Computed values

At the GGA-PBEsol level, NbO4Sr2 [I4/mmm] shows an average volume per atom of 14.3 Å^3/atom. According to r²SCAN+rVV10, AlInN2Ti4 [P-3m1] has an average volume per atom of 13.6 Å^3/atom. According to r²SCAN, wurtz-stannite CdCu2Se4Si has an average volume per atom of 22.4 Å^3/atom. At the r²SCAN level, HgZnO2 [R-3m] shows an average volume per atom of 13.4 Å^3/atom. At the r²SCAN level, MnFeCo2 [Fm-3m] shows an average volume per atom of 11.5 Å^3/atom. At the r²SCANh level, CaO6Ta2 [Pnma] shows an average volume per atom of 12.3 Å^3/atom. In experiments on it, the volume is 12.41 Å³/atom (diffraction). At the r²SCAN+rVV10 level, S2SnTa [P6_3/mmc] shows an average volume per atom of 20.7 Å^3/atom. In experiments on it, the volume is 20.49 Å³/atom (diffraction). According to r²SCAN+rVV10, AlCuSeTe [Cc] has an average volume per atom of 24.1 Å^3/atom. At the r²SCAN level, Ir2Mn [Cm] shows an average volume per atom of 14.0 Å^3/atom. At the GGA-PBEsol level, MnSi2Zr [Immm] shows an average volume per atom of 14.2 Å^3/atom. When it is measured, the volume is 14.72 Å³/atom (diffraction). At the r²SCAN level, Co17Y2 [R-3m] shows an average volume per atom of 12.6 Å^3/atom. At the r²SCAN level, As2PtSr2 [C2/m] shows an average volume per atom of 25.9 Å^3/atom. At the r²SCAN+rVV10 level, LaTl2Bi2 [Cmcm] shows an average volume per atom of 31.8 Å^3/atom. According to r²SCAN+rVV10, PrNi2Bi2 [P4/nmm] has an average volume per atom of 21.5 Å^3/atom. At the r²SCAN+rVV10 level, In4As3P [Pmm2] shows an average volume per atom of 27.4 Å^3/atom. According to r²SCAN, MnScO3 [P21/c] has an average volume per atom of 10.4 Å^3/atom.